DFT results

compound  symmetry  case  method  volume [Å³ per atom]  observed
SiGe₇  P4̄m2, tetragonal  -  HSE06  22.5  -
Y₃Cu₃SiGe₂  P6̄2m, hexagonal  -  r²SCAN+D3(BJ)  18.0  -
MgPb₂S₂Se  I4/mmm, tetragonal  at 4 GPa  r2SCAN  23.3  -
KClF6  R-3  +2.25% uniaxial strain along [11-20]  r2SCAN  14.2  -
ε-Ti₂N  P4₂/mnm, tetragonal  biaxial ε_∥ = -3%, (110) plane  PBEsol  11.5  unstrained Ti2N (P42/mnm): volume = 12.37 Å³/atom (diffraction)
TiRhAg₂  I4/mmm, tetragonal  -  PBEsol  15.3  -
W₂Ti₂S₇Se  P3m1, trigonal  biaxial ε_∥ = +3%, (0001) plane  HSE06+D3(BJ)  18.5  -
Mo₂CSi  Pmm2, orthorhombic  -  PET-MAD-S 1.6 (machine-learned potential)  12.8  -